Simulation summary

formula, space group, method, cell volume per atom [Å³/atom], expt.
monoclinic Ag2Pt2US6 (silver platinum uranium sulfide), C2/m, DFT (r2SCAN), 20.8, -
monoclinic V4W4Mo5 intermetallic, C2/m, DFT (r2SCAN), 15.0, -
monoclinic GdIn3S6 (gadolinium indium sulfide), P21/m, DFT (r2SCAN), 21.9, -
GdYPBr2, P3m1, r²SCAN+rVV10, 27.3, -
hexagonal LaPuCl6 (lanthanum plutonium chloride), P-6, r²SCAN+rVV10, 25.6, -
triclinic C11H11N3S2, P-1, r²SCAN+rVV10, 10.2, -
triclinic RbCoCr2O8 (rubidium cobalt chromium oxide), P-1, r²SCAN+U, 14.5, -
orthorhombic Tm3Ru2Ge3 (thulium ruthenium germanide), Cmcm, DFT (r2SCAN), 19.3, -
hexagonal Mg2NbB6 (magnesium niobium boride), P6/mmm, DFT (r2SCAN), 9.3, -
tetragonal CaScInGa intermetallic, P4mm, DFT (r2SCAN), 23.1, -
monoclinic Tl2NiTiO6 (thallium nickel titanium oxide), C2/m, r²SCAN+U, 11.6, -
Ti3PdN, I4/mcm, DFT (r2SCAN), 13.7, -
rhombohedral Cu7Ag intermetallic, R-3m, DFT (r2SCAN), 12.3, -
monoclinic C5H9Cl4FeN2, P21, r²SCAN+rVV10, 13.0, "volume 14.27 Å³/atom (300 K, diffraction)"
monoclinic LiMnBr4 (lithium manganese bromide), P2/m, r²SCAN+U+rVV10, 25.1, -
orthorhombic NiRhGaAl intermetallic, Pmmm, DFT (r2SCAN), 12.7, -